Simulation summary

Crystal & Space group & System & expt. & Method & Remark & Static k value \\
\hline
half-Heusler PtTiGe & F$\bar{4}$3m & +1.6% biaxial strain in the (001) plane, other dimensions held & - & GGA-PBEsol & - & 25.0 \\
3C-AlN & - & -1.6% biaxial strain in the (001) plane & AlN (F-43m): static permittivity = 8.07 (film, from the ellipsometric dielectric function) & GGA-PBE & - & 8.6 \\
Ba2PbO4 & I4/mmm & on the lattice of Ba2SnO4 & - & GGA-PBE & - & 21.7 \\
zinc-blende CdS & F$\bar{4}$3m & +1% biaxial strain in the (001) plane & unstrained CdS (wurtzite, P63mc): static permittivity = 9.12 (one of two values listed) & GGA-PBE & doubtful & 10.4 \\
cubic ordered Ba$_{0.5}$Sr$_{0.5}$Hf$_{0.5}$Ti$_{0.5}$O$_3$ & F$\bar{4}$3m & at 5 GPa & - & GGA-PBEsol & - & 70.4 \\
B1 RbF & - & - & static permittivity = 6.5 (NaCl structure, 300 K, 500 Hz to 20 MHz) & r²SCAN & - & 6.1 \\
cristobalite-type BPO$_4$ & - & +1.6% biaxial strain in the (001) plane & - & GGA-PBEsol & - & 4.8 \\
orthorhombic GaB$_2$N$_3$ & Imm2 & - & - & GGA-PBEsol & - & 9.2 \\